First-principles data

cubic SnK2Br6 (space group Fm-3m), under biaxial strain of +1.6% in the (001) plane, other dimensions fixed | DFT (r2SCAN) | strain energy: 1.324 meV per atom | ⟨σ∥⟩ (tension positive): 0.446 GPa
AgBSe2 (space group Cm), at 5 GPa | PET-OMat-S (machine-learned potential) | V/N: 19.1 Å3/atom
intermetallic CoTiSn (space group P6_3/mmc), under biaxial strain of +1.5% in the (10-10) plane, other dimensions fixed | DFT (PBE) | electronic DOS in a window of about ±0.2 eV centered on the Fermi energy: 0.941 states/eV per atom | strain energy: 5.833 meV per atom | ⟨σ∥⟩ (tension positive): 4.126 GPa
La2RuAlO6 (space group P4/mmm) | SevenNet-l3i5 (machine-learned potential) | G_VRH: 57.95 GPa | Young's modulus (Voigt–Reuss–Hill average): 157.8 GPa | single-crystal elastic constant C11: 247.6 GPa | single-crystal elastic constant C12: 146.3 GPa | single-crystal elastic constant C13: 151.3 GPa | single-crystal elastic constant C33: 334.1 GPa
FeNbS4 (iron niobium sulfide) (space group P-6m2) | r2SCAN+rVV10 | electronic DOS in a window of about ±0.2 eV centered on the Fermi energy: 0.596 states/eV per atom | spin polarisation in the vicinity of the Fermi level: 19.25 % | maximum local spin moment: 2.164 Bohr magnetons
NbWV2Se8 (niobium tungsten vanadium selenide) (space group Imm2) | DFT (PBE) (remark: doubtful: it includes the strain energy of another functional's geometry) | formation enthalpy: -0.45 eV/atom
θ-Ni2Si | DFT (r2SCAN) | V/N: 10.7 Å3/atom [measured: volume 10.51 Å³/atom (diffraction)]
SiO2 (space group Fddd) | PBE+D3 | hole effective mass (harmonic mean over directions): 2.320 mₑ
β-Si3N4, (11-20) plane strained biaxially by +2.25% | GFN1-xTB (tight binding) | V/N: 11.6 Å3/atom [measured: unstrained Si3N4 (P63/m): volume 10.39 Å³/atom (150 K, diffraction)]
HfCrN2 (hafnium chromium nitride) (space group P-3m1) | MACE-MPA-0 (machine-learned potential) | single-crystal elastic constant C44: 55.68 GPa | isotropic Poisson ratio (VRH): 0.259 | longitudinal sound speed in the polycrystalline material: 5.070 km/s | S-wave velocity of the polycrystalline material: 2.890 km/s | θD from elastic constants: 434.3 K
Co2CaPAs (space group I4mm) | DFT (LDA) (remark: doubtful: it includes the strain energy of another functional's geometry) | formation enthalpy: -0.84 eV/atom
rock-salt SrTe (space group Fm-3m), +1.6% biaxial strain in the (001) plane | MACE-MPA-0 (machine-learned potential) | V/N: 38.9 Å3/atom